Computed values

Q: What does DFT-PBEsol give for hexagonal CuO₂V (P6₃/mmc) (fixed ScCuO₂ cell)?
A: The calculated band gap is 0.00 eV.

Q: What does PET-MAD-S 1.6+D3(BJ) (machine-learned potential) give for orthorhombic sodium bismuth disulfide (NaBiS₂) (Cmmm)?
A: The transverse speed of sound in a polycrystal is 2.331 km/s and the elastic Debye temperature is 269.6 K.

Q: What does r2SCAN+SOC give for tetragonal Cu₅TlZn₄ (P4/mmm)?
A: The calculated band gap is 0.00 eV.

Task: estimate the DFT-r2SCAN result for orthorhombic S₃Sc₄ (Cmmm) (biaxial ε∥ = -4.5%, (001) plane).
Answer: longest distance from S to its first shell of neighbours 2.559 Å and strain normal to the (001) plane 3.554 %

Task: estimate the DFT-r2SCAN result for tetragonal AlSc₁₂Sn₃ (P4/mmm).
Answer: density 4.222 g/cm³, mean distance to the nearest neighbour 3.151 Å, lattice constant a 4.487 Å, lattice constant c 18.02 Å and mean distance from the Sc site to its 12 nearest neighbours 3.177 Å

Task: estimate the PET-MAD-S 1.6 (machine-learned potential) result for trigonal Hg₅Se₅TeZn (P3).
Answer: volume 29.3 Å³ per atom

Task: estimate the DFT-PBEsol result for monoclinic C₃Ge₃Si₈Sn₂ (Pm).
Answer: calculated band gap 0.00 eV

Q: What does DFT-r2SCAN give for tetragonal Co₂Si₃W (P4̄m2)?
A: The energy of formation is -0.31 eV per atom.

Task: estimate the SevenNet-0 (machine-learned potential) result for rhombohedral Co₅Fe₂ (R3̄m).
Answer: energy of formation 0.05 eV per atom

Task: estimate the GFN1-xTB (tight binding) result for monoclinic ordered Ge₀.₇₅Si₀.₂₅ (P2₁/m) (+2% biaxial (001) strain at constant perpendicular cell length).
Answer: energy relative to the unstrained cell 9.544 meV/atom and mean in-plane stress, positive in tension 3.040 GPa

Task: estimate the SevenNet-0 (machine-learned potential) result for tetragonal AlCa₂GaN₂ (P4mm).
Answer: lowest optical phonon at the zone centre (negative if imaginary) 85.16 cm⁻¹

Q: What does MS-B86bl give for YAu2SnAl (P4/nmm) (remark: doubtful)?
A: The density of states within about 0.2 eV of the Fermi level is 0.275 states/eV per atom.

Task: estimate the DFT-PBEsol result for tetragonal copper(I) orthovanadate (Cu₃VO₄) (I4̄2m).
Answer: energy of formation -1.17 eV per atom

Q: What does DFT-r2SCAN give for Hf4GaS8 (F-43m)?
A: The bulk modulus is 49 GPa.

Q: What does DFT-PBEsol give for monoclinic Al₄AsPSb₂ (Cm) (uniaxial strain ε = +1.5% along [001]) (remark: doubtful)?
A: The hole mass (harmonic mean over directions) is 0.217 m_e.

Q: What does PBEsol+DMFT give for hexagonal Co₃FeNi₃ (P6₃/m) (biaxial ε∥ = -2.4%, (0001) plane)?
A: The largest lasting moment of a d shell in the paramagnet is 2.165 μB and the largest instantaneous moment of a d shell is 2.539 μB.

Q: What does r2SCAN+rVV10 give for β-PbO (Pbcm) (+1.2% biaxial strain in the (100) plane)?
A: The volume is 19.6 Å³ per atom.
In the lab, unstrained PbO (Pbcm) shows a volume of 19.30 Å³/atom (diffraction).

Q: What does DFT-r2SCAN give for orthorhombic BaO₆PbSn₂ (Pmm2) (-4.5% biaxial (010) strain at constant perpendicular cell length)?
A: The mean distance to the nearest neighbour is 2.125 Å, the shortest distance from Pb to its first shell of neighbours is 2.596 Å and the longest distance from Pb to its first shell of neighbours is 2.672 Å.

Q: What does SevenNet-l3i5 (machine-learned potential) give for TaPt7 (C2/m) (remark: without LO-TO splitting)?
A: The top optical phonon is 160 cm⁻¹.

Task: estimate the DFT-PBEsol result for MnFe2PdPt2 (P4mm) (on the lattice of MnFe2PdNi2).
Answer: bulk modulus 342 GPa

Q: What does PET-OMAD-S (machine-learned potential) give for rhombohedral Cu₃Ga₂Pt₂ (R3m)?
A: The shear modulus (Hill average) is 46.94 GPa, the Young's modulus (Hill average) is 127.8 GPa, the elastic constant C11 is 212.3 GPa, the elastic constant C12 is 128.8 GPa, the elastic constant C13 is 107.6 GPa and the elastic constant C33 is 270.6 GPa.

Task: estimate the r2SCANh result for tetragonal AuInS₂ (P4₂/m) (biaxial ε∥ = +1%, (001) plane).
Answer: calculated band gap 3.68 eV

Task: estimate the PBE0 result for monoclinic ordered Hf₀.₂₅Ti₀.₇₅O₂ (Cm) (+2% biaxial (100) strain at constant perpendicular cell length).
Answer: calculated band gap 4.46 eV

Q: What does DFT-HSE06 give for BaSrO2 (P-3m1)?
A: The calculated smallest direct gap is 4.196 eV.

Task: estimate the MS0 result for hexagonal AlGaHf₆P (P6̄).
Answer: density of states within about 0.2 eV of the Fermi level 0.619 states/eV per atom

Q: What does DFT-HSE06 give for Mo3Se4 (R-3m) (remark: not the ground state)?
A: The density of states within about 0.2 eV of the Fermi level is 0.202 states/eV per atom, the spin polarisation near the Fermi level is -88.83 % and the largest spin moment on one atom is 2.347 μB.

Q: What does LAK give for monoclinic Cd₃PbS₄ (Pm)?
A: The mean electron mass is 0.31 electron masses.

Task: estimate the DFT-r2SCAN result for monoclinic indium pyrosilicate (In₂Si₂O₇) (P2₁/m) (fixed Y₂Si₂O₇ cell) (remark: doubtful).
Answer: hole mass (harmonic mean over directions) 4.394 m_e

Task: estimate the DFT-HSE06 result for monoclinic C₅FeO₅ (C2/c) (remark: doubtful).
Answer: hole mass (harmonic mean over directions) 5.717 m_e

Q: What does DFT-HSE06 give for orthorhombic MgO₃V (Cmcm) (biaxial ε∥ = +0.8%, (100) plane)?
A: The lattice constant a is 5.239 Å, the lattice constant b is 10.17 Å, the lattice constant c is 5.263 Å, the density is 2.920 g/cm³, the mean distance to the nearest neighbour is 1.827 Å and the shortest distance from O to its first shell of neighbours is 1.642 Å.

Q: What does DFT (LDA) give for tetragonal Hf₃MgPt₂ (P4/mmm)?
A: The density of states within about 0.2 eV of the Fermi level is 0.805 states/eV per atom.

Task: estimate the PET-MAD-S 1.6 (machine-learned potential) result for epsilon-tantalum(III) nitride (P6̄2m).
Answer: volume 11.5 Å³ per atom
Experiment gives TaN (P-62m) a volume of 11.34 Å³/atom (diffraction).